formula & symmetry & system & theory & remark & ionization energy [eV] & measured \\
\hline
monoclinic InGaO$_3$(1 0 0) slab & C2/m & 19.1 Å thick film & r2SCANh & - & 7.52 & - \\
reidite (ZrSiO4) & I41/a & (101) surface, 12.9 Å film & optB86b-vdW & - & 6.04 & - \\
CdTeMoO$_6$ & P$\bar{4}$2$_1$m & two-dimensional (2D) nanosheet, 2L & DFT (LDA) & - & 8.19 & - \\
4H-ZnS & P63mc & (11-20) surface, 7.6 Å film & DFT (r2SCAN) & - & 6.44 & ZnS (phase not stated): ionisation energy 7.6 eV \\
InSe & R3m & two-dimensional (2D) nanosheet, 2L & PBEsol+D3(BJ) & - & 5.58 & - \\
GeP & - & two-dimensional (2D) nanosheet & DFT-PBE & - & 5.67 & - \\
α-MoTe$_2$ & - & two-dimensional (2D) nanosheet, 1 monolayer & r2SCAN+rVV10 & - & 5.08 & MoTe2 (P63/mmc): ionisation energy 4.9 eV ((0001) face, photoemission) \\
rhombohedral MoS$_2$ & - & two-dimensional (2D) nanosheet, 2L & DFT-PBEsol & doubtful & 5.51 & MoS2 (2H monolayer, P63/mmc): ionisation energy 6.02 eV (monolayer, UPS) \\
MgO & - & (10-10) film, about 12 Å thick & WC & - & 5.11 & - \\
SiO$_2$(1 0 0) slab & Pna2$_1$ & 5.1 Å thick film & RPBE & - & 8.26 & SiO2 (amorphous): ionisation energy 9.4 eV \\
ScAlO$_3$(11$\bar{2}$0) slab & R3c & 10.2 Å thick film & DFT-PBE & - & 6.68 & - \\
hexagonal La$_2$O$_2$S(11$\bar{2}$0) slab & P$\bar{3}$m1 & 8.1 Å thick film & PBE0@PBE & - & 5.32 & - \\
SnSi$_2$(11$\bar{2}$0) slab & P3m1 & 4.1 Å thick hydrogen-passivated film & DFT-PBE & - & 5.06 & - \\
ordered Cd$_{0.75}$Hg$_{0.25}$S$_{0.5}$Se$_{0.5}$(0 1 0) slab & Cm & 8.6 Å thick film & DFT-PBE & - & 5.79 & - \\
CaZrNP(11$\bar{2}$0) slab & R3m & 7.1 Å thick film & BLYP & - & 3.13 & - \\
2H-GaP(10$\bar{1}$0) slab & - & 13.3 Å thick film & DFT-PBEsol & - & 5.20 & GaP (F-43m): ionisation energy 6.01 eV \\
Pb$_2$SnSe$_2$Te(0 1 0) slab & Imm2 & 12.4 Å thick film & HSE06@PBE & - & 4.37 & - \\
YScAlN$_3$(11$\bar{2}$0) slab & P3m1 & 9.5 Å thick film & hybrid DFT (HSE06) & - & 3.70 & - \\
zinc-blende AlP(1 1 0) slab & F$\bar{4}$3m & 3.9 Å thick film & DFT-PBE & - & 6.05 & - \\
galena (PbS) & - & (1 1 0) slab, 14.6 Å thick film & hybrid DFT (HSE06) & - & 4.46 & PbS (Fm-3m): ionisation energy 5 eV (photoemission threshold) \\
ordered GaTe$_{0.5}$Se$_{0.5}$ & R3m & two-dimensional (2D) nanosheet, 2L & PBE+D3(BJ) & doubtful & 5.43 & - \\
ordered CuGa$_{0.5}$Al$_{0.5}$O$_2$(0 0 1) slab & Pnnm & 4.4 Å thick film & DFT-PBEsol & - & 4.74 & - \\
Na2BrF & P4/mmm & (110) surface, 11.2 Å film & DFT-PBE & - & 6.51 & - \\
Sb$_2$BiBrI$_2$(1 0 0) slab & P2$_1$ & 8.7 Å thick film & DFT (LDA) & - & 5.62 & - \\
orthorhombic LaScO$_3$(0 0 1) slab & - & 5.6 Å thick film & DFT-PBE & - & 5.51 & - \\
rock-salt MgS(0 0 1) slab & Fm$\bar{3}$m & 12.9 Å thick film & AM05 & - & 5.30 & - \\
phenacite-type Ge$_3$N$_4$(0001) slab & - & 6.2 Å thick film & DFT-PBE & - & 6.21 & - \\
ordered In$_{0.5}$Ga$_{0.5}$P$_{0.5}$As$_{0.5}$ & - & (11$\bar{2}$0) slab, ~8 Å thick, indexed on the ordered crystal's axes & HSE06@PBE & - & 5.56 & - \\
BaAsBr & Cc & (010) surface, 9.8 Å film & TPSS & doubtful: the cells may differ in a second way, such as a distortion that only some of them made, so their differences needn't come from the stated change & 3.51 & - \\
Sr$_2$CaF$_6$(11$\bar{2}$0) slab & P$\bar{3}$m1 & 5.9 Å thick film & DFT (LDA) & - & 6.64 & - \\
SnSe$_2$(1 1 0) slab & I$\bar{4}$2d & 22.3 Å thick film & DFT-PBE & - & 6.12 & - \\
SnO & Pmn2$_1$ & two-dimensional (2D) nanosheet, 4L & DFT (LDA) & - & 5.12 & SnO (P4/nmm): ionisation energy 4.65 eV (film, p-type, measured in air, photoelectron spectroscopy in air) \\